Simulation summary

r²SCAN+rVV10 gives Sr2NiBON (space group P4/nmm) a magnetic moment of 0.00 μB/atom.
HSE06 gives BeGaAlO4 (space group R-3) a computed bandgap of 5.74 eV.
r²SCAN predicts that tetragonal barium metatitanate (space group P4mm) has a volume per atom of 13.0 Å^3/atom. Experimentally, it has a volume of 12.81 Å³/atom (298 K, diffraction).
r²SCAN gives the (012) surface of Pt2Al (space group Pnma) a specific surface energy of 1.78 J/m2.